At the DFT (PBEsol) level, VW2Si2C5 (space group P3m1, #156) (remark: without LO-TO splitting) shows a highest-frequency Γ mode without LO–TO splitting of 790 cm⁻¹.
According to DFT (r2SCAN), HgCdZn2S3Se (space group Amm2, #38) (under biaxial strain of +2.25% in the (100) plane) (remark: without LO-TO splitting) has a highest-frequency Γ mode without LO–TO splitting of 287 cm⁻¹.
According to DFT (r2SCAN), AlPd2Ta (space group P4/mmm, #123) (under biaxial strain of +2% in the (001) plane) has a volume per atom of 15 Å³ per atom.
At the Stillinger-Weber (force field) level, Zn5SSe4 (space group R3m, #160) (+2.4% equibiaxial strain in (11-20), other strain components zero) shows an energy relative to the unstrained structure of 12.93 meV atom⁻¹ and an average in-plane normal stress (+ tensile, − compressive) of 3.799 GPa.
At the PET-OMAD-S (machine-learned potential) level, AuRu (space group P-3m1, #164) shows a G_VRH of 68.89 GPa, a Hill-averaged Young's modulus of 186.5 GPa, an elastic constant C11 of 374.8 GPa, an elastic constant C12 of 185.9 GPa, an elastic constant C13 of 132.0 GPa and an elastic constant C33 of 292.9 GPa.
At the DFT (PBEsol) level, Pd2NbTi (space group P4/mmm, #123) shows an incompressibility of 194 GPa.
According to HSEsol, TCNE (space group P21/c, #14) (at 1.5 GPa) has a calculated E_gap of 2.8 eV.
At the DFT (r2SCAN) level, LuSeF (space group P4/nmm) shows an E_form of -3.0 eV/atom.
At the vdW-DF-C09 level, TaNi2Ga (space group P4/mmm) shows a D(E) averaged from about 0.2 eV below to about 0.2 eV above EF of 0.682 states/eV per atom and a Fermi velocity averaged over the Fermi surface of 4.729 10⁵ m/s.
At the DFT (r2SCAN) level, BSi2As (space group I-42d, #122) (under biaxial strain of -0.75% in the (001) plane) shows a lowest optical phonon frequency at Γ (imaginary shown as negative) of 158.7 cm⁻¹.
At the AM05 level, AlAgZr (space group P-6m2, #187) (+1.5% strain applied along the [0001] axis) shows a D(E) averaged from about 0.2 eV below to about 0.2 eV above EF of 0.675 states/eV per atom, a Fermi velocity averaged over the Fermi surface of 3.671 10⁵ m/s, an energy relative to the unstrained structure of 0.581 meV atom⁻¹ and a uniaxial stress (+ tensile, − compressive) of 1.125 GPa.
According to hybrid DFT (HSE06), Al2SSe2 (space group Cm, #8) (lattice parameters set to Ga2SSe2 values) has a calculated E_gap of 2.3 eV.
At the DFT (PBEsol) level, BaSr3Ni4Si4 (space group I4mm) (+2.25% biaxial strain in the (100) plane, other dimensions held) (remark: without LO-TO splitting) shows a highest-frequency Γ mode without LO–TO splitting of 352 cm⁻¹.
At the hybrid DFT (HSE06) level, MnP-type tungsten phosphide (+2% strain applied along the [100] axis) shows a calculated E_gap of 0.0 eV. Experimentally, unstrained WP (Pnma) has a band gap of 0 eV (a metal, no gap).
According to DFT (r2SCAN), Co2RhLa (space group R-3m, #166) has an E_form of -0.2 eV/atom.
At the hybrid DFT (HSE06) level, Ru2MoTi3 (space group P4/mmm, #123) (lattice parameters set to Zr3MoRu2 values) shows a D(E) averaged from about 0.2 eV below to about 0.2 eV above EF of 0.647 states/eV per atom.
According to DFT (r2SCAN), AuCuAl2O4 (space group P-6m2) has a mass density of 7.462 g/cm3, a mean nearest-neighbour (NN) spacing of 1.917 Å, a lattice parameter a of 2.875 Å, a lattice constant c of 11.76 Å and a mean distance d_avg of the 6 nearest atoms from the Al site of 1.914 Å.
At the r2SCAN+D3(BJ)-ATM level, ZnBa2O3 (space group Pnma, #62) shows a lowest optical phonon frequency at Γ (imaginary shown as negative) of 50.75 cm⁻¹, a relative permittivity εr (electronic contribution, averaged over directions) of 4.117 and a zero-frequency electronic refractive index (directional average) of 2.029.
According to MS1, CaMg5As4 (space group P-3m1) has an E_form of -0.8 eV/atom.
At the hybrid DFT (HSE06) level, Ag3AlB8 (space group P6/mmm) shows a volume per atom of 10 Å³ per atom.
According to hybrid DFT (HSE06), La2B2O4SeS (space group Cm, #8) has a calculated minimum direct energy gap of 4.011 eV.
According to HSE12s, Ga4InSb5 (space group R3m, #160) has a calculated minimum direct energy gap of 0.490 eV.
According to DFT (r2SCAN), Zn8Se5Te3 (space group P3m1) has a directional harmonic mean hole mass ⟨1/mh*⟩⁻¹ of 0.338 m0.
According to PET-OMAD-S (machine-learned potential), ZnPbCdMgSe4 (space group I-4, #82) has a volume per atom of 28 Å³ per atom.